| Crystal | Space group | Case | expt. | Theory | Remark | Result |
|---|---|---|---|---|---|---|
| CuIrC$_4$ | Cmmm, orthorhombic | - | - | SevenNet-l3i5 (machine-learned potential) | - | lowest Γ-point phonon frequency excluding acoustic modes (imaginary reported as negative) -306.8 cm^-1 |
| ZnBeSe$_2$ | Pmc2$_1$, orthorhombic | - | - | rSCAN | - | electron effective mass m* 0.19 m_e |
| URhSn5 | P4/mmm | - | - | DFT-LDA | - | density of electronic states g(E) within roughly 0.2 eV on either side of the Fermi level 1.467 states/eV per atom; spin polarisation near the Fermi level 55.71 %; largest single-site spin moment (m$_{max}$) 1.984 μ_B |
| Eu2AuGe | Fm-3m | +1.5% shear strain between [001] and [110] | - | DFT (PBEsol) | - | mean distance to the closest neighbouring atom 3.133 angstrom; shortest Eu–neighbor distance in the first coordination shell 3.133 angstrom; longest Eu bond length in the first coordination shell 3.178 angstrom |
| tetragonal GdCo2Ge2 | I4/mmm | +1.5% shear strain between [001] and [100] | - | PBEsol+SOC | - | magnetic moment per atom 0.00 μB/atom |
| HfZrTaTe6 | Cm | - | - | HISS | - | computed band gap 0.00 eV |
| MgGaInO$_4$ | R3m, rhombohedral | - | - | DFT-LDA | doubtful | hole conductivity effective mass (directional harmonic mean) 2.398 m_e |
| HfCd$_4$GeO$_8$ | C2/m, monoclinic | - | - | HSE06 hybrid DFT | doubtful: it includes the strain energy of another functional's geometry | heat of formation -1.74 eV atom⁻¹ |
| SnLi$_4$Sc | F$\bar{4}$3m, cubic | - | - | WC | - | computed band gap 0.00 eV |
| CuCsF$_6$ | R$\bar{3}$, rhombohedral | ε$_{biax}$ = +1% in the (10$\bar{1}$0) plane | - | DFT (PBEsol) | - | computed band gap 0.67 eV |
| PdCo | R$\bar{3}$m, rhombohedral | 3 GPa | - | DFT-LDA | - | orbital magnetic moment of the most magnetic element 0.114 μ_B |
| γ-Ge3N4 | Fd-3m | -2.4% biaxial strain in the (110) plane | - | BLYP+D3(BJ) | - | electron effective mass m* 0.25 m_e |
| V3GeSi5 | I4mm | on the lattice of W3GeSi5 | - | r2SCAN meta-GGA | - | computed band gap 0.00 eV |
| Ac$_2$SeTeBr$_2$ | P$\bar{3}$m1, trigonal | - | - | r2SCAN meta-GGA | - | heat of formation -2.03 eV atom⁻¹ |
| CoIn2SiO6 | R3 | - | - | PBEsol+DMFT | - | largest local d moment surviving at long times in the paramagnet 2.875 μ_B; maximum short-time (τ = 0) d-shell moment 2.898 μ_B |
| Sn$_2$Ca$_4$S$_3$O$_5$ | Pm, monoclinic | +1% equibiaxial strain in (001), other strain components zero | - | HSE06 hybrid DFT | - | mean distance to the closest neighbouring atom 2.272 angstrom; shortest Ca–neighbor distance in the first coordination shell 2.267 angstrom; longest Ca bond length in the first coordination shell 2.813 angstrom |
| ZnMg$_4$S$_4$Se | R3m, rhombohedral | - | - | DFT (PBEsol) | - | electron effective mass m* 0.20 m_e |
| ruthenium tetroxide | C2/c, monoclinic | uniaxial strain ε = -0.75% along [100] | - | r2SCAN+D3(BJ) | - | longest Ru bond length in the first coordination shell 1.689 angstrom; mean lateral strain ε$_{lat}$ 0.167 % |
| CsMnCl3 | Pm-3m | - | CsMnCl3 (R3m): volume 28.11 Å³/atom (diffraction) | PET-OMat-S (machine-learned potential) | - | V/N 27.4 A^3/atom |
| Cs$_3$H$_2$F | Immm, orthorhombic | - | - | PET-MAD-S 1.6 (machine-learned potential) | - | Voigt–Reuss–Hill shear modulus 7.81 GPa; Young's modulus E in the Hill approximation 19.37 GPa; relative energy E$_{rel}$ (reference: Cmcm structure) -1.04 meV/atom; VRH Poisson's ratio 0.239; v$_L$ (polycrystal) 2.429 km s⁻¹; S-wave velocity of the polycrystalline material 1.422 km s⁻¹ |
| AlMo$_4$GeC$_2$ | P$\bar{6}$m2, hexagonal | - | - | HSEsol | - | V/N 12.9 A^3/atom |
| tetragonal Ru2FeNiAl4 | P4mm | - | - | r2SCAN meta-GGA | - | density of electronic states g(E) within roughly 0.2 eV on either side of the Fermi level 0.501 states/eV per atom; spin polarisation near the Fermi level -29.86 %; largest single-site spin moment (m$_{max}$) 2.199 μ_B |
| HfZrIr2Co2Tl2 | P-4m2 | - | - | DFT (PBEsol) | - | S-wave velocity of the polycrystalline material 1.955 km s⁻¹; Debye temperature from elastic wave velocities 258.1 K |
| Ir$_2$Ta | P6$_4$22, hexagonal | - | - | r2SCAN meta-GGA | - | heat of formation -0.44 eV atom⁻¹ |
| Al5PBi2Sb2 | I-4m2 | - | - | r2SCAN meta-GGA | - | hole conductivity effective mass (directional harmonic mean) 0.154 m_e |
| rhombohedral graphite (carbon) | R$\bar{3}$m, rhombohedral | uniaxial strain ε = +1% along [0001] | unstrained C (diamond, Fd-3m): refractive index 2.4 (293 K) | TASK | - | reflectance at 589 nm 25.86 %; refractive index at 589 nm 2.421; imaginary refractive index (589 nm) 1.166; refractive index at 193 nm 0.814; imaginary refractive index (193 nm) 0.892 |
| VCsCl$_6$ | C2/m, monoclinic | - | - | HSE06 hybrid DFT | - | computed band gap 2.06 eV |
| Ir8Cu | I4/mmm | - | - | HSE12 | - | V/N 13.8 A^3/atom |
| GaHgGd | P6$_3$/mmc, hexagonal | uniaxial strain ε = +2% along [1$\bar{1}$00] | - | PET-OMat-S (machine-learned potential) | - | elastic strain energy 2.311 meV/atom; tension-positive uniaxial stress 1.526 GPa |
| Al$_3$Ga$_4$As$_3$Sb$_4$ | R3m, rhombohedral | - | - | r2SCAN meta-GGA | - | V/N 26.5 A^3/atom |
| HfSn2S6 | - | sheet | - | DFT-LDA | - | electron affinity (EA) 5.92 eV |
| ZnSn$_2$MgO$_4$ | Pmm2, orthorhombic | - | - | r2SCAN+rVV10 | doubtful: it includes the strain energy of another functional's geometry | heat of formation -1.62 eV atom⁻¹ |